Calculated properties

At the r2SCAN level, CuGaSiO4 [#9] shows an atomic volume of 11.3 Å3/atom.
In the lab, unstrained AlSb (F-43m) shows a highest zone-centre phonon of 319 cm⁻¹ (infrared reststrahlen reflectivity). According to PBE, AlSb (aluminum antimonide) [#63] (uniaxial [010] strain of +3%, laterally clamped) (remark: without LO-TO splitting) has an ω_max(Γ) of 239 cm⁻¹.
In the lab, YPtSb (F-43m) shows a band gap of 0.16 eV (high-temperature resistivity). According to GW (G₀W₀@PBE), YPtSb [F-43m] has a calculated minimum direct band gap of 0.684 eV.
According to r2SCAN+rVV10, ordered SnS0.5Se0.5 [#38] has an orientationally averaged effective hole mass (harmonic average) of 0.106 m₀.